First-principles data

Within PBEsol+D3(BJ), an ultrathin sheet of monoclinic Bi₄Sb₂Te₉ (C2/m, No. 12) (1 ML) is found to have a calculated energy band gap of 0.87 eV. Within LDA, monoclinic Ge₂SeSn₂Te₃(010) surface (Cm, No. 8) (10.8 Å slab) is found to have a calculated energy band gap of 0.59 eV. orthorhombic Fe₂H₂TiZr (Amm2, No. 38) was studied in PBE, where its calculated energy band gap equals 0.00 eV. The (100) surface of LaSi2TaO8 (I-4m2) (10.3 Å film) was studied in PBEsol, where its calculated energy band gap equals 3.03 eV. rhombohedral AlO₃Y (R3̄c, No. 167) was studied in SCAN, where its calculated energy band gap equals 5.65 eV. Within HSE06, triclinic K₈O₈PbTi (P1, No. 1) is found to have a calculated energy band gap of 3.42 eV. orthorhombic AlGa₂InN₁₀Sc₆ (Amm2, No. 38) was studied in HSE03, where its calculated energy band gap equals 1.13 eV. A (10-10) film of NiTe (about 10 Å thick, with S for the outermost Te) was studied in PBEsol, where its calculated energy band gap equals 0.00 eV. Within HSE06@PBE, ferroelectric LiNbO₃(112̄0) surface (R3c, No. 161) (5.1 Å slab) is found to have a calculated energy band gap of 5.51 eV. Experimentally, bulk LiNbO3 (trigonal, R3c) has a band gap of 4.0 eV. cubic Co(111) surface (Fm3̄m, No. 225) (4.0 Å slab) was studied in PW91, where its calculated energy band gap equals 0.00 eV. When bulk Co (A1, Fm-3m) is measured, the band gap is 0 eV (metallic, no gap). Within LDA, a (010) thin film of InPb (approx. thickness: 10 Å, orientation: {110} (parent cubic basis), substitution: Mg for outermost In) is found to have a calculated energy band gap of 0.00 eV. tetragonal As₂CuSn(110) surface (I4̄2d, No. 122) (6.2 Å slab) was studied in PBE, where its calculated energy band gap equals 0.00 eV. The (010) surface of monoclinic ZrO2 (P21/c) (10.5 Å film) was studied in HSE06@PBE, where its calculated energy band gap equals 3.52 eV. Measurements on bulk ZrO2 (P21/c) find a band gap of 5.5 eV. A sheet of BiSbS2Te was studied in PBE, where its calculated energy band gap equals 1.19 eV. Within r²SCAN+rVV10, ZnIn2Te4 (I-4) is found to have a calculated energy band gap of 1.31 eV. Experiment gives ZnIn2Te4 (I-4) a band gap of 1.4 eV (roughly, a direct gap, at an unstated temperature, by optical absorption). Within HSE06@PBE, an ultrathin sheet of rhombohedral InSe (R3m, No. 160) (3 ML) is found to have a calculated energy band gap of 1.37 eV. As measured, InSe (gamma, layered, R3m) has an optical gap of 1.9 eV (few layers, 2 layers, photoluminescence).